With DFT (PBEsol), we obtain for tetragonal Ta2HfW5 (space group P-4m2, no. 115) a cell volume per atom of 17 Å3/atom.
With r²SCAN+D3(BJ), we obtain for tetragonal PoGa2Te4 (space group I4/m, no. 87) a cell volume per atom of 32 Å3/atom.
With non-SCC DFTB (tight binding), we obtain for SiO2 (space group C2221) (+1.5% uniaxial strain along [001]) a cell volume per atom of 14 Å3/atom. As measured, unstrained SiO2 (C2221) has a volume of 15.08 Å³/atom (diffraction).
With hybrid DFT (HSE06), we obtain for monoclinic AlSn3C3N (space group Pm, no. 6) a cell volume per atom of 15 Å3/atom.
Calculations on trigonal CsKNaP (space group P-3m1, no. 164) with DFT (r2SCAN) yield a cell volume per atom of 35 Å3/atom.
Calculations on Mg2HgN2 (space group C2/m) with SevenNet-l3i5 (machine-learned potential) yield a cell volume per atom of 15 Å3/atom.
With PET-MAD-S 1.6 (machine-learned potential), we obtain for rhombohedral Sc2SnTe (space group R3m, no. 160) a cell volume per atom of 26 Å3/atom.
With GFN1-xTB (tight binding), we obtain for Al2PAs (space group Pmc21) (+0.5% uniaxial strain along [100]) a cell volume per atom of 21 Å3/atom.